{"compound": "MgI2 (magnesium iodide)", "space_group": "Fd-3m, no. 227", "method": "DD-RSH-CAM with spin-orbit coupling", "calculated minimum direct energy gap less the fundamental gap with the dielectric-dependent range-separated hybrid DD-RSH-CAM [eV]": 0.00}
{"compound": "K2Co2O5", "space_group": "C2/m, no. 12", "method": "r²SCAN+rVV10", "calculated density [g cm⁻³]": 3.20, "signed distance to the hull of all other phases (positive above) [meV atom⁻¹]": 98, "energy of cohesion [eV/atom]": 4.26}
{"compound": "Ba3Au", "space_group": "P3112, no. 151", "method": "DFT-r2SCAN", "volume per atom [Å^3/atom]": 54.4}
{"compound": "Ta2B (ditantalum boride)", "space_group": "I4/mcm, no. 140", "experimental value": "volume 13.56 Å³/atom (diffraction)", "method": "DFT-PBE", "volume per atom [Å^3/atom]": 13.7}
{"compound": "Li2ZnGeS4", "space_group": "Pc, no. 7", "experimental value": "band gap 3.49 eV (β, monoclinic)", "method": "DFT-HSE06", "calculated min. direct gap [eV]": 4.04}
{"compound": "PdCl2", "space_group": "C2/m", "system": "no spin", "experimental value": "PdCl2 (phase not stated): formation enthalpy -41 kcal/mol (298 K)", "method": "r²SCAN+rVV10", "E_f [eV/atom]": -0.67}
{"compound": "NiNb3Se6", "space_group": "P6322, no. 182", "method": "DFT-PBE", "largest atomic magnetic moment [Bohr magnetons]": 0.81, "μ_0M_s [T]": 0.00, "absolute value of the spin polarization at EF [%]": 0.0, "min(E_non-FM) − EFM [meV per magnetic atom]": -13}
{"compound": "monoclinic Sr2MnMoO6", "method": "r²SCAN+U", "lower of the donor d fraction at the top of the valence band and the acceptor d fraction at the bottom of the conduction band [%]": 53}
{"compound": "SrPtSb-type BaPtAs", "method": "DFT-r2SCAN", "volume per atom [Å^3/atom]": 26.1}
{"compound": "SrCuGe", "space_group": "P63/mmc", "method": "DFT-r2SCAN", "E_f [eV/atom]": -0.46}
{"compound": "GdNb3Mo2H4", "space_group": "P4/mmm", "method": "DFT-r2SCAN", "G-modulus [GPa]": 58, "elastic modulus (E) [GPa]": 157}
{"compound": "KLaCu2Sb2", "space_group": "Pnnm, no. 58", "method": "DFT (LDA)", "total magnetic moment per atom [μB/atom]": 0.00}
{"compound": "Re2OsC", "space_group": "P-6m2", "method": "DFT-r2SCAN", "calculated density [g cm⁻³]": 19.61, "signed distance to the hull of all other phases (positive above) [meV atom⁻¹]": 34, "energy of cohesion [eV/atom]": 7.75, "Fermi-level density of states [per eV per atom]": 0.38}
{"compound": "Rb2AgMoF6", "space_group": "Fm-3m, no. 225", "method": "r²SCAN+U", "calculated density [g cm⁻³]": 4.64}
{"compound": "marcasite-type cobalt ditelluride", "experimental value": "formation enthalpy -19.5 kcal/mol, or -0.282 eV/atom (measured at 603-723 K, corrected to 298 K with estimated heat capacity change, emf cell)", "method": "DFT-r2SCAN", "E_f [eV/atom]": -0.17}
{"compound": "LaSb3F12", "space_group": "R3m", "method": "r²SCAN+D3", "volume per atom [Å^3/atom]": 14.7}
{"compound": "TlBiO2", "space_group": "P21/m", "method": "DFT-PBEsol", "calculated density [g cm⁻³]": 9.10}
{"compound": "CoF3 (cobalt(III) fluoride)", "space_group": "C2, no. 5", "method": "r²SCAN+U", "total magnetic moment per atom [μB/atom]": 0.20}
{"compound": "EuZr(BO3)2", "space_group": "P63/m, no. 176", "method": "DFT-r2SCAN", "remark": "the magnetic order is undecided", "largest atomic magnetic moment [Bohr magnetons]": 6.77, "μ_0M_s [T]": 0.67, "min(E_non-FM) − EFM [meV per magnetic atom]": 0.0}
{"compound": "tetragonal sodium thioantimonate", "space_group": "P-421c, no. 114", "method": "an optimally tuned hybrid (PBE-based, with a spin-orbit correction)", "excess of the minimum direct energy gap over Eg as predicted by the optimally tuned hybrid [eV]": 0.00}
{"compound": "Rb2P3", "space_group": "Fmmm, no. 69", "experimental value": "volume 31.77 Å³/atom (diffraction)", "method": "LAK", "volume per atom [Å^3/atom]": 32.0}
{"compound": "AlB2-type CaSi2", "space_group": "P6/mmm", "experimental value": "CaSi2 (C12, R-3m): formation enthalpy -151 kJ/mol, or -0.522 eV/atom (298 K)", "method": "DFT-r2SCAN", "E_f [eV/atom]": -0.34}
{"compound": "U2AsP", "space_group": "R-3m, no. 166", "method": "DFT-r2SCAN", "total magnetic moment per atom [μB/atom]": 0.00}
{"compound": "Sc9Cl11", "space_group": "Amm2", "method": "DFT-r2SCAN", "volume per atom [Å^3/atom]": 27.1}
{"compound": "CaNiSi3", "space_group": "I4mm", "system": "compare: mixture", "method": "BEEF-vdW against the same mixture", "BEEF-vdW decomposition energy ΔEd (compound minus competing-phase mixture) [meV atom⁻¹]": 3}
{"compound": "half-Heusler LiCdAs", "system": "spin-paired calculation", "method": "DFT-r2SCAN", "volume per atom [Å^3/atom]": 20.6}
{"compound": "AlTaO4 (aluminium tantalate)", "space_group": "C2/m, no. 12", "method": "PET-OMAD, quasi-harmonic to first order (on a structure that the potential relaxed and DFT didn't)", "orientationally averaged coefficient of linear thermal expansion α at 300 K from a machine-learned interatomic potential [ppm/°C]": 3.5, "linear thermal expansivity α averaged over 300–1000 K with a machine-learned force field [ppm/°C]": 4.9, "Grüneisen parameter γ at 300 K (MLIP)": 0.77}
{"compound": "Cs2KVF6", "space_group": "Fm-3m, no. 225", "method": "DFT-r2SCAN", "E_f [eV/atom]": -3.23}
{"compound": "Tl5Tm2Bi3Te10", "space_group": "C2/m, no. 12", "method": "r²SCAN+rVV10", "volume per atom [Å^3/atom]": 34.2}
{"compound": "Ca2AgFeO6", "space_group": "P21/c, no. 14", "method": "r²SCAN+U", "total magnetic moment per atom [μB/atom]": 0.00}
{"compound": "Pr3RuI3", "space_group": "P21/m", "method": "DFT-r2SCAN", "volume per atom [Å^3/atom]": 36.5}
{"compound": "ScPt4AuGe", "space_group": "P4/mmm, no. 123", "method": "DFT-r2SCAN", "G-modulus [GPa]": 64.2, "elastic modulus (E) [GPa]": 174}